compound	space group	method	remark	result	experimental value
Zr3Bi2N2	P-3m1	r2SCAN meta-GGA	-	crystal density 8.89 g/cm^3; cohesive energy (E_coh) 5.64 eV atom⁻¹; total density of states (TDOS) at EF 0.349 per eV per atom	-
TlHgGe2O7	Imma	r2SCAN meta-GGA	-	ΔHf -1.1 eV atom⁻¹	-
(118)-oriented Y3Ni8Ge8 surface	I4/mmm	r2SCAN meta-GGA	-	non-dissociative H2O adsorption energy with the r2SCAN functional -1.07 eV	-
Y2RhCuAs2	Pmmn	r2SCAN meta-GGA	-	net spin moment 0.0 μ_B/atom	-
Bi2Sn5O13	P-1	r2SCAN+rVV10	-	ΔHf -1.7 eV atom⁻¹	-
BaCa7Mn15BeP16	P3m1	r2SCAN meta-GGA	-	G-modulus 45 GPa; Young modulus 110 GPa	-
NiSeS	Pmn21	r2SCAN+rVV10	-	mean atomic volume 17 A^3/atom	-
Li2MgNi3O8	P63mc	r2SCAN meta-GGA	-	incompressibility 137 GPa	-
Mg6CoO7	R-3	HSE06 hybrid DFT	-	mean atomic volume 9 A^3/atom	-
PtTlPb	F-43m	RPA on RPBE's orbitals, for r2SCAN+rVV10's lowest face	-	RPA surface energy 0.74 J/m^2	-
Ba2WRe2O12	P-1	r2SCAN meta-GGA	-	ΔHf -2.4 eV atom⁻¹	-
(01-12)-oriented GaHf2NTe2 surface	P-3m1	r2SCAN meta-GGA	perhaps lowered by a distortion	surface energy per unit area 0.1 J/m^2	-
ordered Ga1.5Al0.5O3	Cm	HSE06 hybrid DFT	-	calculated electronic band gap 4.6 eV	Ga1.5Al0.5O3 (alloy, monoclinic beta, C2/m): band gap 5.15 eV (film, XPS energy loss onset)
NdYSeS2	Pnma	the study of doping limits (r2SCAN, against HSE06's band edges)	-	E_pin(p-type) − E_VBM 0.08 eV; CBM energy minus n-type Fermi-level pinning energy -1.07 eV	-
Ca4Al6O13	I-43m	r2SCAN meta-GGA	-	high-frequency dielectric constant ε∞ (r2SCAN) 2.60	-
NiIn3V4O16	P-1	r2SCAN+U	the magnetic order is undecided	maximum local magnetic moment 1.05 Bohr magnetons; spontaneous magnetization 0.04 T; energy of the lowest non-ferromagnetic order relative to the ferromagnetic state 0.0 meV per magnetic atom	-